Experimentally, BeS (F-43m) has a bulk modulus of 105 GPa. We ran r2SCAN+rVV10, Reuss's bound at 300 K on B3 BeS and found that its Reuss bulk modulus K_R at 300 K (r2SCAN) is 95.4 GPa.

When Ni3Fe2 (C2/m) is calculated with r2SCAN, Reuss's bound at 300 K, the Reuss bulk modulus K_R at 300 K (r2SCAN) is 187.8 GPa.

We ran r2SCAN, Reuss's bound at 300 K on Al4Fe3Mn2 (P-3m1) and found that its Reuss bulk modulus K_R at 300 K (r2SCAN) is 114.6 GPa.

We ran r2SCAN, Reuss's bound at 300 K on AlNi6W (P4/mmm) and found that its Reuss bulk modulus K_R at 300 K (r2SCAN) is 220.7 GPa.

We ran r2SCAN, Reuss's bound at 300 K on Pd3Cu13 (Amm2) and found that its Reuss bulk modulus K_R at 300 K (r2SCAN) is 156.3 GPa.

We ran r2SCAN, Reuss's bound at 300 K on CaAs2O6 (P-31m) and found that its Reuss bulk modulus K_R at 300 K (r2SCAN) is 116.1 GPa.

When Y3InN (Pm-3m) is calculated with r2SCAN, Reuss's bound at 300 K, the Reuss bulk modulus K_R at 300 K (r2SCAN) is 88.4 GPa.

When AlNb3B8 (P6/mmm) is calculated with r2SCAN, Reuss's bound at 300 K, the Reuss bulk modulus K_R at 300 K (r2SCAN) is 243.0 GPa.

We ran r2SCAN, Reuss's bound at 300 K on Mn2MgAs2 (P-3m1) and found that its Reuss bulk modulus K_R at 300 K (r2SCAN) is 60.3 GPa.

We ran r2SCAN, Reuss's bound at 300 K on Nb3HfC4 (R-3m) and found that its Reuss bulk modulus K_R at 300 K (r2SCAN) is 285.5 GPa.

When Gd2CCl (P63/mmc) is calculated with r2SCAN, Reuss's bound at 300 K, the Reuss bulk modulus K_R at 300 K (r2SCAN) is 69.3 GPa.

When IrNi2 (Cmcm) is calculated with r2SCAN, Reuss's bound at 300 K, the Reuss bulk modulus K_R at 300 K (r2SCAN) is 224.9 GPa.

We ran r2SCAN, Reuss's bound at 300 K on ScGeSi (Cmcm) and found that its Reuss bulk modulus K_R at 300 K (r2SCAN) is 81.5 GPa.

When MnU (Fd-3m) is calculated with r2SCAN, Reuss's bound at 300 K, the Reuss bulk modulus K_R at 300 K (r2SCAN) is 87.1 GPa.

When Mn4Zr3Ge4 (Immm) is calculated with r2SCAN, Reuss's bound at 300 K, the Reuss bulk modulus K_R at 300 K (r2SCAN) is 105.2 GPa.

When stannite HgCu2SiTe4 (I-42m) is calculated with r2SCAN, Reuss's bound at 300 K, the Reuss bulk modulus K_R at 300 K (r2SCAN) is 51.2 GPa.

When BaCr2O4 (Pmmn) is calculated with r2SCAN, Reuss's bound at 300 K, the Reuss bulk modulus K_R at 300 K (r2SCAN) is 124.0 GPa.

As measured, TiBaSi3O9 (P-6c2) has a bulk modulus of 117.9 GPa (benitoite, low-pressure hexagonal, single crystal, single-crystal X-ray diffraction compression). We ran r2SCAN, Reuss's bound at 300 K on benitoite-type TiBaSi3O9 and found that its Reuss bulk modulus K_R at 300 K (r2SCAN) is 116.3 GPa.

When V3TiB8 (P6/mmm) is calculated with r2SCAN, Reuss's bound at 300 K, the Reuss bulk modulus K_R at 300 K (r2SCAN) is 270.8 GPa.

When Sc3AsTe2 (C2/m) is calculated with r2SCAN, Reuss's bound at 300 K, the Reuss bulk modulus K_R at 300 K (r2SCAN) is 68.3 GPa.

When Hf2La2O7 pyrochlore is calculated with r2SCAN+rVV10, Reuss's bound at 300 K, the Reuss bulk modulus K_R at 300 K (r2SCAN) is 173.1 GPa.

When TmTa2N4 (Cmcm) is calculated with r2SCAN, Reuss's bound at 300 K, the Reuss bulk modulus K_R at 300 K (r2SCAN) is 264.9 GPa.

We ran r2SCAN+rVV10, Reuss's bound at 300 K on Zn2SiO4-III (Pnma) and found that its Reuss bulk modulus K_R at 300 K (r2SCAN) is 83.8 GPa.

When Cu2ZnSnSe2S2 (C2) is calculated with r2SCAN, Reuss's bound at 300 K, the Reuss bulk modulus K_R at 300 K (r2SCAN) is 67.1 GPa.